DFT results

Q: What does HSE06+D3 give for rhombohedral InSCl (space group No. 160)?
A: The elastic constant C33 is 20.28 GPa, the elastic constant C44 is 4.22 GPa and the Poisson's ratio (Hill average) is 0.309.

Q: What does GGA-PBEsol give for rhombohedral ordered Mg0.8Hg0.2Se (space group No. 166) (remark: doubtful: the gap is so narrow that the bands may be inverted)?
A: The hole mass (harmonic mean over directions) is 0.465 m_e.

Task: estimate the AM05 result for cubic Ta (space group No. 227).
Answer: volume 18 Å³/atom
Experimentally, Ta (P-421m) has a volume of 18.44 Å³/atom (295 K, diffraction).

Task: estimate the r²SCAN result for orthorhombic FeCo2B (space group No. 62) (biaxial ε∥ = +1.2%, (010) plane).
Answer: density of states within about 0.4 eV of the Fermi level 0.662 states/eV per atom, spin polarisation near the Fermi level -57.05 %, largest spin moment on one atom 2.895 μB, energy relative to the unstrained cell 2.910 meV/atom and mean in-plane stress, positive in tension 3.970 GPa

Task: estimate the r²SCAN result for tetragonal AuGaS2 (space group No. 122).
Answer: volume 21 Å³/atom

Q: What does HSE give for tetragonal ordered Sc0.2Al0.4Ga0.4N (space group No. 119)?
A: The lattice constant a is 3.191 Å, the lattice constant c is 22.67 Å, the density is 4.437 g/cm³, the mean distance to the nearest neighbour is 1.937 Å, the shortest distance from Sc to its first shell of neighbours is 2.068 Å and the longest distance from Sc to its first shell of neighbours is 2.068 Å.

Task: estimate the r²SCAN result for monoclinic Na2Sn2O5 (space group No. 12).
Answer: electron effective mass 0.33 m_e

Task: estimate the LDA result for Mn3AuN (space group P-4m2) (+3% biaxial strain in the (110) plane).
Answer: calculated band gap 0.0 eV

Task: estimate the vdW-DF3-opt1 result for Au4Hg3 (space group Immm).
Answer: density of states within about 0.2 eV of the Fermi level 0.307 states/eV per atom

Q: What does r²SCAN give for cubic Ca2CoPO6 (space group No. 225)?
A: The formation energy is -2.4 eV/atom.

Q: What does GAM give for Ge2Hg2S3Te (space group Cm) (remark: doubtful: so small a gap may close between the k-points)?
A: The calculated band gap is 0.0 eV.

Q: What does OFR2 give for hexagonal LaZnGe (space group No. 194)?
A: The density of states within about 0.2 eV of the Fermi level is 0.652 states/eV per atom.